indium gallium scandium nitride (InGa2Sc3N6) [#38] (+2% biaxial strain in the (001) plane) was studied in PBEsol, where its average volume per atom equals 12.9 Å3/atom.
scandium nickel aluminum oxide (Sc2NiAlO6) [#146] was studied in SevenNet-l3i5 (machine-learned potential), where its bulk modulus K equals 144 GPa.
Within MGGAC, HfTi2PdNi3P4 [#6] (+1% biaxial strain in the (001) plane) is found to have an electronic DOS in a window of about ±0.4 eV centered on the Fermi energy of 0.333 states/eV per atom.
the Pd-Ag-Zn-Hg compound Pd4Ag2ZnHg [#123] was studied in PET-MAD-S 1.6 (machine-learned potential), where its elastic modulus C44 equals 65.17 GPa, its Poisson's ratio (Hill) equals 0.369, its polycrystalline longitudinal sound velocity equals 3.822 km/s, its polycrystalline shear wave velocity equals 1.742 km/s and its Debye characteristic temperature from elastic data equals 232.0 K.
Within r²SCAN, cesium potassium sodium telluride (CsKNa2Te2) [#119] is found to have a calculated density of 3.444 g/cm^3, a mean nearest-neighbor separation of 3.325 Å, an a-axis lattice constant of 10.40 Å and a unit cell dimension c of 16.88 Å.
Within rVV10, C4H8N10S8 [P-1] is found to have an average volume per atom of 13.6 Å3/atom.
Ca2FeO3Br [#129] was studied in r2SCAN+D3(BJ) (remark: not the ground state), where its elastic modulus C13 equals 23.97 GPa, its elastic modulus C33 equals 45.78 GPa, its elastic modulus C44 equals 29.55 GPa, its maximum atom-resolved spin moment equals 3.751 μB and its Poisson's ratio (Hill) equals 0.218.
In2Al3Ga3P6Sb2 [#8] was studied in vdW-DF2 (remark: doubtful: it includes the strain energy of another functional's geometry), where its ΔEf equals -0.32 eV per atom.
Within MACE-MPA-0 (machine-learned potential), MgBe3SeTe3 [#38] is found to have an average volume per atom of 24.4 Å3/atom.
Within r2SCAN+D3(BJ), Se2S [#4] (-2.4% biaxial strain in the (001) plane) (remark: doubtful: it relaxed to a cell whose proportions differ from the given one's by over 8%) is found to have a harmonic mean of the directional hole effective masses of 0.862 mₑ, a strain energy per atom of 2.740 meV atom⁻¹ and a mean in-plane normal stress in the tension-positive convention of -0.634 GPa.
Ca3Ni8In [R3m] was studied in PET-OMat-S (machine-learned potential), where its frequency of the lowest Γ-point optical mode (negative values denote imaginary frequencies) equals 85.94 cm⁻¹.
magnesium aluminum lead oxide (MgAl2PbO6) [#164] was studied in vdW-DF-cx (remark: doubtful: it includes the strain energy of another functional's geometry), where its ΔEf equals -2.31 eV per atom.
yttrium scandium indium nitride (Y6ScInN8) [#10] was studied in revTPSS, where its median optical transition energy equals 3.978 eV.
Within PBEsol, O3-sodium cobalt oxide [#166] (+1% uniaxial strain along [1-100]) (remark: doubtful) is found to have a calculated energy band gap of 0.78 eV.
fluorite-type PtSn2 [#225] (+0.75% biaxial strain in the (111) plane) was studied in PET-OMat-S (machine-learned potential), where its average volume per atom equals 23.4 Å3/atom. Experiment gives unstrained PtSn2 (Fm-3m) a volume of 22.19 Å³/atom (diffraction).
Within HSE06, barium gold bismuth antimonide (Ba2Au5BiSb2) [#115] is found to have a calculated energy band gap of 0.00 eV.
the Nb-Mo-Ni compound Nb4Mo3Ni2 [#164] (on the lattice of Nb4Mo3Ru2) was studied in LDA, where its electronic DOS in a window of about ±0.2 eV centered on the Fermi energy equals 1.222 states/eV per atom.
the Hf-Rh compound Hf2Rh [#139] was studied in SevenNet-0 (machine-learned potential) (remark: without LO-TO splitting), where its highest Γ-point phonon frequency equals 131 cm⁻¹.
Na5CuO2Te [#123] was studied in HSE06, where its average volume per atom equals 20.8 Å3/atom.
Within LAK, the Ir-Co-Al compound Ir2CoAl3 [#123] is found to have a net magnetization of 0.08 μB/atom.
cobalt indium boride (Co3In2B2) [#65] was studied in HISS (remark: doubtful), where its average volume per atom equals 12.5 Å3/atom.
AgIn3Sb3 [Fmm2] (on the lattice of CuIn3Sb3) was studied in PBEsol, where its electronic DOS in a window of about ±0.2 eV centered on the Fermi energy equals 0.496 states/eV per atom.
Sr2Zn4GeSi3 [#115] was studied in PBEsol+D3, where its calculated energy band gap equals 0.00 eV.
Within PBEsol, the Rh-Co compound Rh3Co5 [#119] is found to have a calculated density of 10.72 g/cm^3, a mean nearest-neighbor separation of 2.517 Å, an a-axis lattice constant of 3.594 Å, a unit cell dimension c of 14.48 Å and a ⟨d⟩ from the Co site to its 12 NNs of 2.542 Å.